First-principles data

LaGe3 (space group Cmcm) by DFT-r2SCAN => average volume per atom 23 Å^3/atom
BaFeKO₃ (space group Cmce) by r2SCAN+U => average volume per atom 18 Å^3/atom [experiment: volume = 17.81 Å³/atom (diffraction)]
A15 SbTa₃ by r2SCAN+rVV10 => average volume per atom 18 Å^3/atom [experiment: volume = 18.24 Å³/atom (diffraction)]
Nowotny–Juza AsLiMg by r2SCAN+rVV10 => average volume per atom 19 Å^3/atom
Mn₃O₈Pt (space group R3̄m) by r2SCAN+U+rVV10 => average volume per atom 11 Å^3/atom
ZrPd6Bi (space group P4/mmm) by r2SCAN+rVV10 => average volume per atom 16 Å^3/atom
Ag₈H (space group Fm3̄m), no spin by DFT-r2SCAN => average volume per atom 16 Å^3/atom
In31CrTe16S32 (space group Cm) by r2SCAN+rVV10 => average volume per atom 31 Å^3/atom
O₇Sc₃Ta (space group Cmcm) by DFT-HSE06 => average volume per atom 11 Å^3/atom
BaCa₂O₉Si₃ (space group P1̄) by DFT-r2SCAN => average volume per atom 13 Å^3/atom [experiment: volume = 13.27 Å³/atom (diffraction)]
HfNbB4 (space group Immm) by r2SCAN+rVV10 => average volume per atom 10 Å^3/atom
CoGa₆Sn₂ (space group P6̄2m) by DFT-r2SCAN => average volume per atom 19 Å^3/atom